DFT results

Within PET-MAD-S 1.6+D3(BJ) (machine-learned potential), AlGaP$_{2}$ (P3m1) (on the lattice of GaAlAs2) is found to have a single-crystal elastic constant C44 of 38.51 GPa, a Poisson's ratio (Voigt–Reuss–Hill average) of 0.164, a polycrystalline longitudinal sound velocity of 6.197 km s⁻¹, an aggregate shear-wave velocity V$_{S}$ of 3.930 km s⁻¹ and a θ$_{D}$ from elastic constants of 455.5 K. NaBaSi$_{4}$ (P2/m) was studied in PET-OMAD-S (machine-learned potential), where its Hill shear modulus equals 32.96 GPa, its isotropic Young's modulus in the Voigt–Reuss–Hill (VRH) scheme equals 80.71 GPa, its Poisson's ratio (Voigt–Reuss–Hill average) equals 0.224, its polycrystalline longitudinal sound velocity equals 5.351 km s⁻¹, its aggregate shear-wave velocity V$_{S}$ equals 3.190 km s⁻¹ and its θ$_{D}$ from elastic constants equals 368.1 K. Within PBE+D3(BJ), PbCdSeTe (R3m) is found to have an enthalpy of formation of -0.18 eV per atom. InS (P63/mmc) (started as NiAs type) was studied in HSE06, where its theoretical band-gap energy equals 0.00 eV. When InS (orthorhombic, Pnnm) is measured, the band gap is 1.9 eV. NbBiLi$_{2}$O$_{6}$ (R$\bar{3}$) was studied in SevenNet-0 (machine-learned potential), where its incompressibility equals 93 GPa. Within PBE, AlIn$_{2}$P$_{2}$As (P3m1) (-3% biaxial strain in the (0001) plane) is found to have a m$_{e}$* of 0.08 mₑ. Within PET-OMat-S (machine-learned potential), TaNb4C5 (P-6m2) is found to have a single-crystal elastic constant C44 of 41.75 GPa. Mn$_{5}$Li$_{2}$Si$_{4}$O$_{14}$ (P1) was studied in r2SCAN, where its net magnetic moment μ equals 0.20 μB/atom. 2H-SnS$_{2}$ (-1% uniaxial strain along [1-100]) was studied in GW (G0W0@PBE), where its theoretical direct band gap equals 2.691 eV. As measured, unstrained SnS2 (P-3m1) has a smallest direct gap of 2.88 eV (optical measurement). Within r2SCAN, Ga$_{5}$BP$_{6}$ (Cm) is found to have an atomic volume of 18.6 Å^3/atom. AlCuNi (P3m1) was studied in PBEsol (remark: without LO-TO splitting), where its highest phonon wavenumber at q = 0 (without LO–TO splitting) equals 346 1/cm. HfSSe (P2/m) was studied in PBE+D3(BJ), where its minimum first-shell coordination distance d$_{min}$ of S equals 2.544 Å and its longest S bond length in the first coordination shell equals 2.549 Å. Within MACE-MPA-0 (machine-learned potential), NaAgHgO2 (I4mm) is found to have a Hill shear modulus of 19.19 GPa, an isotropic Young's modulus in the Voigt–Reuss–Hill (VRH) scheme of 51.04 GPa, a single-crystal elastic constant C11 of 86.87 GPa, a single-crystal elastic constant C12 of 41.20 GPa, a single-crystal elastic constant C13 of 23.83 GPa and a single-crystal elastic constant C33 of 98.44 GPa. Within MACE-MPA-0 (machine-learned potential), CaCdAl (P-62m) (remark: without LO-TO splitting) is found to have a highest phonon wavenumber at q = 0 (without LO–TO splitting) of 222 1/cm. Within PBEsol, Hg$_{2}$La (P6/mmm) (on the lattice of LaGa2) is found to have an electronic density of states near the Fermi level (within about 0.2 eV) of 1.188 states/eV per atom and an average electron speed at the Fermi level of 3.644 10⁵ m/s. GeZrTi2O8 (I-4m2) (on the lattice of HfZrTi2O8) was studied in PBE, where its directionally averaged hole effective mass (harmonic mean) equals 2.066 mₑ. Within PBEsol, ErHfC4 (Pmmm) is found to have an a of 2.706 Å, a unit cell dimension b of 3.628 Å, a unit-cell parameter c of 6.135 Å, a density of 10.86 g cm⁻³, a mean NN distance of 1.883 Å and a minimum first-shell coordination distance d$_{min}$ of Hf of 2.383 Å. 4H-SiC was studied in PBE (remark: without LO-TO splitting), where its highest phonon wavenumber at q = 0 (without LO–TO splitting) equals 894 1/cm. When SiC (3C (zinc blende), F-43m) is measured, the highest zone-centre phonon is 797.5 cm⁻¹ (292 K, FTIR reflectance). InScSe$_{3}$ (I$\bar{4}$m2) was studied in PBEsol, where its a equals 3.869 Å, its unit-cell parameter c equals 17.24 Å, its density equals 5.105 g cm⁻³, its mean NN distance equals 2.606 Å, its minimum first-shell coordination distance d$_{min}$ of In equals 2.546 Å and its longest In bond length in the first coordination shell equals 2.546 Å. Within MACE-MPA-0 (machine-learned potential), BaSrHf2O6 (Pmm2) is found to have a Hill shear modulus of 96.88 GPa, an isotropic Young's modulus in the Voigt–Reuss–Hill (VRH) scheme of 241.9 GPa, a Poisson's ratio (Voigt–Reuss–Hill average) of 0.248, a polycrystalline longitudinal sound velocity of 6.110 km s⁻¹, an aggregate shear-wave velocity V$_{S}$ of 3.535 km s⁻¹ and a θ$_{D}$ from elastic constants of 478.9 K. MoTaZrSi$_{6}$ (P2) was studied in PET-OMAD-S (machine-learned potential), where its Hill shear modulus equals 113.2 GPa, its isotropic Young's modulus in the Voigt–Reuss–Hill (VRH) scheme equals 276.1 GPa, its Poisson's ratio (Voigt–Reuss–Hill average) equals 0.219, its polycrystalline longitudinal sound velocity equals 6.795 km s⁻¹, its aggregate shear-wave velocity V$_{S}$ equals 4.074 km s⁻¹ and its θ$_{D}$ from elastic constants equals 550.1 K. Within LDA+SOC, NaCl-type ScP (remark: without LO-TO splitting) is found to have a highest phonon wavenumber at q = 0 (without LO–TO splitting) of 333 1/cm. Within PBEsol, a free-standing 2D crystal of SnZrNbSe$_{6}$ is found to have a theoretical band-gap energy of 0.00 eV. B2 AlRu (+1.5% biaxial strain in the (001) plane) was studied in PBE, where its electronic density of states near the Fermi level (within about 0.2 eV) equals 0.818 states/eV per atom, its average electron speed at the Fermi level equals 5.386 10⁵ m/s, its energy relative to the unstrained structure equals 6.217 meV atom⁻¹ and its direction-averaged in-plane stress σ$_{ip}$ (positive for tension) equals 4.765 GPa.